First-principles data

Task: estimate the DFT-PBEsol result for tetragonal NiFe [P42/mmc] (initially P42/mmc).
Answer: net magnetic moment μ 1.60 μB/atom
When NiFe (alloy, Fm-3m) is measured, the saturation moment per atom is 1.64 μB (magnetic induction).

Q: What does DFT-HSE06 give for trigonal Fe6N [P-31m]?
A: The net magnetic moment μ is 2.55 μB/atom.

Q: What does PBEsol+SOC give for cubic MnFe2Si [Fm-3m] (ε_biax = -2% in the (001) plane)?
A: The net magnetic moment μ is 0.75 μB/atom.
As measured, unstrained MnFe2Si (L2_1, Fm-3m) has a saturation moment per atom of 0.6 μB (5 K, bulk, prepared at 900 C).

Task: estimate the DFT-PBEsol result for MoFe2B4 [Immm] (-1% biaxial strain in the (001) plane).
Answer: net magnetic moment μ 0.20 μB/atom

Task: estimate the mBEEF result for Co3Al2Si [P4/mmm] (spins ferromagnetic).
Answer: net magnetic moment μ 0.24 μB/atom

Q: What does DFT-PBEsol give for rhombohedral H6VO3F3 [R3m]?
A: The net magnetic moment μ is 0.15 μB/atom.

Q: What does PBE+U give for Mn3Ga2VO8 [C2/m]?
A: The net magnetic moment μ is 0.29 μB/atom.

Q: What does MGGAC give for cubic vanadium disilicide [Fm-3m]?
A: The net magnetic moment μ is 0.76 μB/atom.

Q: What does DFT-PBEsol give for Mn5Ga2Al [I4/mmm] (remark: not the ground state)?
A: The net magnetic moment μ is 1.19 μB/atom.

Q: What does Hartree-Fock give for monoclinic LuCoGaO4 [Cm]?
A: The net magnetic moment μ is 0.00 μB/atom.

Task: estimate the DFT-HSE06 result for monoclinic Sr3CuPtO6 [C2/c].
Answer: net magnetic moment μ 0.09 μB/atom

Task: estimate the PBEsol+SOC result for tetragonal ordered MnGa0.5Al0.5 [P4/mmm].
Answer: net magnetic moment μ 0.91 μB/atom

Q: What does N12 give for tetragonal RuFe2AlC [P4/mmm] (up-up-down spin configuration)?
A: The net magnetic moment μ is 0.05 μB/atom.

Task: estimate the HSEsol result for MnSnS3 [P21/m] (spins alternating (010) planes).
Answer: net magnetic moment μ 0.00 μB/atom

Q: What does DFT-r2SCAN give for tetragonal V2Co4PtGeSi4 [I4mm] (P = 10 GPa)?
A: The net magnetic moment μ is 0.26 μB/atom.

Q: What does LDA+U give for Pu2SOH2 [P-4m2]?
A: The net magnetic moment μ is 1.67 μB/atom.

Task: estimate the AM05+SOC result for trigonal vanadium diselenide [P-3m1] (↑↓↑↓ spin stacking of (0001) planes) (remark: doubtful).
Answer: net magnetic moment μ 0.00 μB/atom

Q: What does TASK give for monoclinic Cr3Pb3STe5 [Cm]?
A: The net magnetic moment μ is 1.00 μB/atom.

Task: estimate the HISS result for monoclinic SrNiPt3S5O3 [Cm].
Answer: net magnetic moment μ 0.15 μB/atom

Q: What does r²SCAN-L give for Ir2Co7Ni [P3m1]?
A: The net magnetic moment μ is 1.33 μB/atom.

Q: What does PBEsol+U give for cubic Sr2UNiO6 [Fm-3m]?
A: The net magnetic moment μ is 0.20 μB/atom.

Q: What does r²SCAN-L give for FeNi3 [I4/mmm]?
A: The net magnetic moment μ is 1.21 μB/atom.
Measurements on FeNi3 (Cu3Au type, Pm-3m) find a saturation moment per atom of 1.2 μB (ordered, approximate).

Task: estimate the LDA+U result for tetragonal CdCrSi4O10 [P4/ncc].
Answer: net magnetic moment μ 0.25 μB/atom

Q: What does DFT-HSE06 give for monoclinic Ba2MnB2O6 [C2/m] (↑↓↑↓ spin stacking of (010) planes)?
A: The net magnetic moment μ is 0.00 μB/atom.